DFT results

Compound	Symmetry	Case	Method	Remark	Result	measured
TaMo2	I4/mmm, tetragonal	-	EAM (force field)	-	lowest optical phonon at the zone centre (negative if imaginary) 152.9 cm⁻¹	-
AgAu2Pt	F-43m	on the lattice of AgAu2In	GGA-PBE	-	density of states within about 0.2 eV of the Fermi level 0.343 states/eV per atom; mean Fermi velocity 8.579 10⁵ m/s	-
LiCuO	I4/mmm, tetragonal	-	GGA-PBE	-	energy relative to the Cmme structure -129.5 meV/atom	-
KNaTa2O6	P4/mmm, tetragonal	+2.4% biaxial strain in the (110) plane	GGA-PBE	-	calculated smallest direct gap 2.238 eV	-
CuPt-ordered InGaAs2	R3m, rhombohedral	-	GGA-PBEsol	-	volume 25 Å³/atom	-
WMoO6	P21/m	-1% biaxial strain in the (001) plane	GGA-PBEsol	-	volume 14 Å³/atom	-
PbSrTi2O6	P4mm, tetragonal	on the lattice of BaSrTi2O6	LAK	-	calculated band gap 2.4 eV	Pb0.5Sr0.5TiO3 (alloy): optical gap 3.55 eV (film)
lithium zinc nitride	F-43m, cubic	-	MACE-MPA-0 (machine-learned potential)	-	bulk modulus 121 GPa	-
O1-nickel dioxide	-	-	PBE+D3(BJ)	without LO-TO splitting	highest zone-center phonon 631 cm-1	-
nickel(II) sulfide	P4/nmm, tetragonal	at 2 GPa	MACE-MPA-0 (machine-learned potential)	-	volume 15 Å³/atom	NiS (R3m) at ambient pressure: volume 14.02 Å³/atom (diffraction)
Cd2Sn4S3Se3	P2/m, monoclinic	on the lattice of Pb2Sn4S3Se3	PBE0	-	calculated smallest direct gap 1.206 eV	-
MoSTe	P-3m1, trigonal	+1.5% biaxial strain in the (0001) plane	PBE+D3(BJ)	-	strain normal to the (0001) plane -0.606 %	-